Calculated properties

With MACE-MPA-0 (machine-learned potential), we obtain for BaCuSbTe3 (space group P21/m) a bulk modulus of 26 GPa. With BLYP, we obtain for VRe (space group P21/m) (+4.5% shear strain between [010] and [100]) a density of states within about 0.2 eV of the Fermi level of 0.647 states/eV per atom and a mean Fermi velocity of 5.193 10⁵ m/s. Calculations on PdSn (space group Pnma) (uniaxially strained by -0.8% along [010]) with r²SCAN yield a density of states within about 0.2 eV of the Fermi level of 0.229 states/eV per atom, an energy relative to the unstrained cell of 0.144 meV/atom and a uniaxial stress, positive in tension of -0.293 GPa. With LC-ωPBE, we obtain for C48H20Cl4 (space group P-1) a calculated band gap of 6.7 eV. Calculations on beta-Mn2V2O7 (space group C2/m) (-1.6% biaxial strain parallel to (001)) with HSE yield a calculated band gap of 2.5 eV. Experimentally, unstrained Mn2V2O7 (beta, monoclinic thortveitite-like, C2/m) has a band gap of 1.75 eV (powder, UV-vis diffuse reflectance). Calculations on Na2ZrSO6 (space group R-3) with GGA-PBEsol yield a bulk modulus of 166 GPa. With GGA-PBEsol, we obtain for Pd3NiSn2Sb6 (space group R-3) a density of states within about 0.4 eV of the Fermi level of 0.434 states/eV per atom. Calculations on Mg2SnTe4 (space group I-42m) with r²SCAN yield an elastic Debye temperature of 155.3 K. Calculations on icosahedral boron arsenide (B6As) (shear strain of +2.25% between the [0001] and [11-20] directions) with GGA-PBEsol (remark: without LO-TO splitting) yield a highest zone-center phonon of 1036 cm-1. With r²SCAN, we obtain for Bi12HfO20 (space group I23) (+3.6% biaxial strain parallel to (001)) a density of 8.745 g/cm³, a mean distance to the nearest neighbour of 2.078 Å, a shortest distance from Bi to its first shell of neighbours of 2.063 Å, a longest distance from Bi to its first shell of neighbours of 2.281 Å and a strain normal to the (001) plane of -1.448 %. With WC, we obtain for Cu2Cr3TaS8 (space group R-3m) (remark: not the ground state) a calculated band gap of 0.0 eV. Calculations on Li4Hf2Se5S (space group Pm) with r²SCAN yield an electron effective mass of 0.58 m_e.